Simulation summary

* L10 NbIr: optB86b-vdW D(E) averaged from about 0.2 eV below to about 0.2 eV above E_F 0.818 states/eV per atom, avg. Fermi velocity v_F 6.144 10⁵ m/s, G_H 114.0 GPa, Young's modulus (Voigt–Reuss–Hill average) 300.1 GPa, elastic tensor component C11 458.7 GPa, elastic tensor component C12 145.6 GPa; vs observed: Young's modulus 268 GPa (L1_0)
* hexagonal close-packed zinc: r2SCAN ρ_ph(300 K) in the ab plane 7.888 μΩ cm, phonon-limited resistivity along the c axis at room temperature 10.42 μΩ cm, λ 0.636, electron mean free path at room temperature 11.85 nm; vs observed: resistivity 5.9 μΩ cm (hexagonal, single crystal, in the basal plane, 298 K), resistivity 6.1 μΩ cm (hexagonal, single crystal, along c, 298 K), electron–phonon coupling constant 0.37
* intermetallic In₃Sn (I4/mmm): PBEsol highest Γ-point phonon frequency of the simulation cell 109.7 1/cm
* potassium lanthanum sulfide (R-3m): HSE03 calculated smallest direct gap 3.567 eV
* cubic potassium antimonide (Fm-3m): PBEsol conduction-band effective mass 0.12 mₑ
* A7 antimony, +2% biaxial strain parallel to (10-10): r2SCAN (remark: doubtful) D(E) averaged from about 0.2 eV below to about 0.2 eV above E_F 0.065 states/eV per atom, isotropically averaged Drude plasma energy 1.778 eV, direction-averaged ρλ 127.0 10⁻¹⁶ Ω m²
* Ag₃OI (Pm-3m): r2SCAN (remark: doubtful: it includes the strain energy of another functional's geometry) formation enthalpy -0.15 eV atom⁻¹
* wurtzite InN (P63mc), +3% biaxial strain in the (0001) plane, other dimensions held: PBEsol E_strained − E_unstrained 24.98 meV per atom, average of the two in-plane principal stresses (tension taken as positive) 8.477 GPa
* 2H-SnS2 (P-3m1), +1.6% biaxial strain in the (0001) plane: PBEsol on HSE06 bands + spin-orbit coupling μ_n (directional avg., T = 300 K) 71.07 cm2/V·s, mean μ_e in the strained plane at room temperature 74.31 cm2/V·s, μ_e,⊥(300 K) along the strain-plane normal 64.61 cm2/V·s, directionally averaged hole mobility at room temperature 23.26 cm2/V·s, 300 K average hole mobility in the plane of the applied strain 6.856 cm2/V·s, out-of-plane hole mobility at room temperature (normal to the strain plane) 56.06 cm2/V·s; vs observed: unstrained SnS2 (P-3m1): electron mobility 50 cm²/(V s) (single crystal)
* ordered HgS₀.₅Te₀.₅ (R3m): PBEsol elastic tensor component C33 80.61 GPa, elastic tensor component C44 11.21 GPa, ν (Hill average) 0.374, longitudinal wave velocity of the polycrystalline aggregate 2.906 km/s, polycrystalline shear wave velocity 1.305 km/s, Debye temperature derived from elastic moduli 141.1 K
* NaZnN (sodium zinc nitride) (F-43m): MACE-MPA-0 (machine-learned potential) mean atomic volume 12.9 Å³/atom
* aluminum nitride, -2% biaxial strain parallel to (0001): PBEsol on HSE06 bands + spin-orbit coupling μ_n (directional avg., T = 300 K) 783.8 cm2/V·s, mean μ_e in the strained plane at room temperature 844.6 cm2/V·s, μ_e,⊥(300 K) along the strain-plane normal 662.0 cm2/V·s; vs observed: unstrained AlN (P63mc): electron mobility 426 cm²/(V s)
* rock-salt rubidium iodide: HSE06@PBE calculated bandgap energy 4.84 eV; vs observed: band gap 6.1 eV (rocksalt)
* VFeP (F-43m): PBEsol formation enthalpy -0.80 eV atom⁻¹
* BaAlGe (barium aluminum germanide) (I4₁md): PBEsol volumetric mass density 4.847 g/cm3, average nearest-neighbor distance 2.833 Å, unit-cell parameter a 4.611 Å, unit-cell parameter c 15.27 Å, average of the 12 shortest interatomic distances from the Ba site 3.478 Å
* C54 titanium disilicide, uniaxial ε_[010] = +1.5%, ε_⊥ = 0: WC calculated bandgap energy 0.00 eV; vs observed: unstrained TiSi2 (Fddd): band gap 0 eV (a metal, no gap)
* zinc oxide, at a pressure of 2 GPa: Tersoff (force field) mean atomic volume 11.6 Å³/atom; vs observed: ZnO (P63mc) at ambient pressure: volume 11.80 Å³/atom (diffraction)
* antifluorite Na2S (Fm-3m), +2% biaxial strain in the (001) plane, other dimensions held: PBEsol calculated smallest direct gap 2.283 eV
* Ga₄PN₃ (P-43m): PBEsol highest Γ-point phonon frequency of the simulation cell 551.0 1/cm, energy of mixing ΔE_mix (reference states: GaP and GaN, both in space group F-43m) 206.6 meV per atom
* intermetallic Ir₃Ag (P4/mmm): PBEsol D(E) averaged from about 0.2 eV below to about 0.2 eV above E_F 0.750 states/eV per atom, avg. Fermi velocity v_F 5.143 10⁵ m/s, G_H 137.5 GPa, Young's modulus (Voigt–Reuss–Hill average) 353.9 GPa, elastic tensor component C11 556.6 GPa, elastic tensor component C12 133.7 GPa
* ZnTe (F-43m), at 4 GPa: HSE06@PBE calculated smallest direct gap 2.583 eV; vs observed: ZnTe (cubic, F-43m) at ambient pressure: band gap 2.28 eV (300 K, direct)
* ordered Ga₀.₂₅Al₀.₇₅As (R3m), in the InAl₃As₄ lattice: HSE06+D3(BJ) calculated bandgap energy 1.75 eV; vs observed: unstrained Ga0.25Al0.75As (alloy, F-43m): band gap 2.0 eV (300 K, indirect, Schottky barrier photoresponse)
* pyrite-type iron ditelluride: PET-OMAD-S (machine-learned potential) incompressibility 109 GPa
* zinc-blende aluminum phosphide (F-43m), +2% biaxial strain parallel to (001): GFN1-xTB (tight binding) mean atomic volume 21.9 Å³/atom